Calculated properties

Formula	Space group	Case	measured	Theory	Remark	Result
InTi2AlSb4	R3m	-	-	r2SCAN+rVV10	-	average volume per atom 28.3 Å3/atom
SnZnSe₂	R3m, No. 160	-	-	PET-OMat-S+D3(BJ) (machine-learned potential)	-	elastic constant C44 9.51 GPa; Hill-averaged Poisson ratio 0.267
YAgO₂	P6₃/mmc, No. 194	at a pressure of 8 GPa	-	MGGAC	-	calculated energy band gap 2.99 eV
omega-Nb	-	[11̄00] axis strained by +3%, remaining dimensions unchanged	-	HSE06	without LO-TO splitting	ω_max(Γ) 190 cm-1
Si₅C	P3m1, No. 156	at a pressure of 4 GPa	-	MEAM (force field)	-	average volume per atom 16.3 Å3/atom
Be₃ZnSe₄	P4̄3m, No. 215	biaxially strained by +1.5% in the (110) plane	-	M05-2X	-	calculated energy band gap 5.61 eV
Ag₂FeVS₄	Amm2, No. 38	-	-	rev-vdW-DF2	not the ground state; doubtful: it includes the strain energy of another functional's geometry	formation energy from the elements -0.40 eV/atom
LiNbO3-type ZnGeO₃	-	-	-	r2SCAN	-	highest Γ-point phonon frequency of the simulation cell 750.9 cm-1
NiPtPd₈Bi₂	C2/m, No. 12	-	-	PET-MAD-S 1.6 (machine-learned potential)	-	average volume per atom 16.2 Å3/atom
HfV₂N	P4/nmm, No. 129	-	-	HSE06	without LO-TO splitting	ω_max(Γ) 532 cm-1
Zr₆AgIn	Pm3̄, No. 200	-	-	PET-MAD-S 1.6 (machine-learned potential)	-	v_L (polycrystal) 4.542 km/s; S-wave velocity of the polycrystalline material 2.362 km/s; Θ_D (elastic) 281.4 K
Sr₂LuBiO₆	C2/m, No. 12	-	-	WC	doubtful: it includes the strain energy of another functional's geometry	formation energy from the elements -2.50 eV/atom
TaGe2	I4/mmm	-	TaGe2 (P6222): resistivity = 70.5 μΩ cm (298 K)	PBEsol	-	intrinsic resistivity at 300 K 10.0 μΩ-cm
white tin (Sn)	-	biaxially strained by +1.6% in the (100) plane	unstrained Sn (I41/amd): volume = 27.05 Å³/atom (diffraction)	LDA	-	average volume per atom 26.4 Å3/atom
K₂MgH₃F	Immm, No. 71	-	-	DD-PBE0	-	calculated energy band gap 6.36 eV
MnGa2S4	I-4	+1.5% biaxial strain in the (001) plane	-	HSE06	-	lowest zone-centre optic mode frequency (negative when imaginary) 106.2 cm-1
stannite Cu₂ZnSnS₄	-	uniaxial strain ε = +2.25% along [100]	unstrained Cu2ZnSnS4 (I-4): highest zone-centre phonon = 352 cm⁻¹ (single crystal, polarised Raman scattering)	PBEsol	without LO-TO splitting	ω_max(Γ) 340 cm-1
Au₂AgPdIn₂	P4̄m2, No. 115	-	-	r2SCAN	-	lowest zone-centre optic mode frequency (negative when imaginary) 58.05 cm-1
Sn₂Ge₃S₂Te₃	Cm, No. 8	uniaxial strain ε = -1% along [100]	-	DD-r2SCANH	-	calculated energy band gap 0.78 eV
Ca₃VO₄	P2/c, No. 13	-	-	PBEsol	without LO-TO splitting	ω_max(Γ) 496 cm-1
NaLiAu₂Pb₂Te₄	P2, No. 3	-	-	optB88-vdW	-	hole eff. mass (directional harmonic avg.) 0.481 m_0
Mg₂YPt₂	I4/mmm, No. 139	-	-	LDA	-	lowest zone-centre optic mode frequency (negative when imaginary) 84.72 cm-1
Al₃Cu₂	I4/mmm, No. 139	at a pressure of 4 GPa	-	r2SCAN+rVV10	-	average volume per atom 13.4 Å3/atom
NaInTe₂	P3̄m1, No. 164	-	-	r2SCAN	-	electron band mass 0.33 m_0